Computed values

La2ThO5 [R-3m] by HSE → calculated band gap 5.5 eV
ScPd5Be2 [I4/mmm] by GGA-PBEsol → magnetic moment 0.0 μB per atom
La2BeO4 [P21/c] by r2SCAN, of the electrons alone, at long wavelengths → refractive index 2.123, birefringence 0.063
Nd2Ti3O9 [C2/m] by r²SCAN → formation energy -3.5 eV per atom
cesium tetrafluoroargentate(III) [I4/mcm] by r2SCAN+rVV10 → density 4.50 g/cm³, energy above competing phases 32 meV/atom, cohesive energy 3.18 eV/atom
KBaNbO4 [I4mm] by r²SCAN → volume 16 Å³ per atom
RbF [F-43m] by r²SCAN → formation energy -2.7 eV per atom; vs experiment: RbF (Fm-3m): formation enthalpy = -558 kJ/mol (298 K, thermochemical tables)
LaPt [Fm-3m] by PBEsol, quasi-harmonic to first order → mean linear thermal expansion at 300 K by PBEsol 9.4 10⁻⁶/K, mean linear thermal expansion from 300 to 1000 K by PBEsol 9.7 10⁻⁶/K, mean Grüneisen parameter at 300 K by PBEsol 1.49, thermal pressure coefficient at 300 K by PBEsol 2.36 MPa/K
Ti2Au2Cd5 [I4/mmm] by GGA-PBE → formation energy -0.2 eV per atom
PtO2 [Fd-3m], temperature: 300, grain: 20 by Boltzmann equation in r2SCAN → mean lattice thermal conductivity at 300 K by the Boltzmann equation in r2SCAN 95.15 W/(m K), lattice thermal conductivity in its worst direction at 300 K by the Boltzmann equation in r2SCAN 95.15 W/(m K), ratio of the best direction's lattice thermal conductivity to the worst's at 300 K by the Boltzmann equation in r2SCAN 1.00, mean width of the phonons, as a share of their frequency, at 300 K by the Boltzmann equation in r2SCAN 0.2 %, share of the lattice thermal conductivity that is tunnelling between modes at 300 K by the Boltzmann equation in r2SCAN 1 %, lattice thermal conductivity in r2SCAN at 300 K in grains of 20 nm 9.5 W/(m K)
Nb3V4Pd [Im-3m], wavelength: 633, thickness: 10 by r2SCAN, from the optical spectrum → plasma energy of the free electrons 5.46 eV
ZrCoP [Pnma] by r²SCAN → root-mean-square Fermi velocity 2.22 10⁵ m/s
LiAgAu2 [P4/mmm] by r²SCAN → share of sunlight that a flat surface absorbs 19 %, plasmonic quality −ε1/ε2 at 633 nm 3.08, reflectance at 633 nm 86 %, transmittance of daylight through a film 10 nm thick 52 %, contrast of the reflectance between polarisations at 633 nm 17 points, ratio of the second-greatest to the greatest of the three principal plasma energies 1
MoSi [P4/nmm] by GGA-PBEsol → calculated band gap 0.0 eV
potassium tetrabromoaluminate [I41/a] by r2SCAN+rVV10 → lowest optical vibration 28 cm⁻¹, highest vibration at Γ, with the longitudinal shift 425 cm⁻¹, total width of the hyperbolic ranges 95 cm⁻¹
sodium hexafluoroaluminate [R-3], no spin by r2SCAN+rVV10 → formation energy -3.4 eV per atom; vs experiment: Na3AlF6 (cryolite, P21/c): formation enthalpy = -3309.5 kJ/mol (298 K)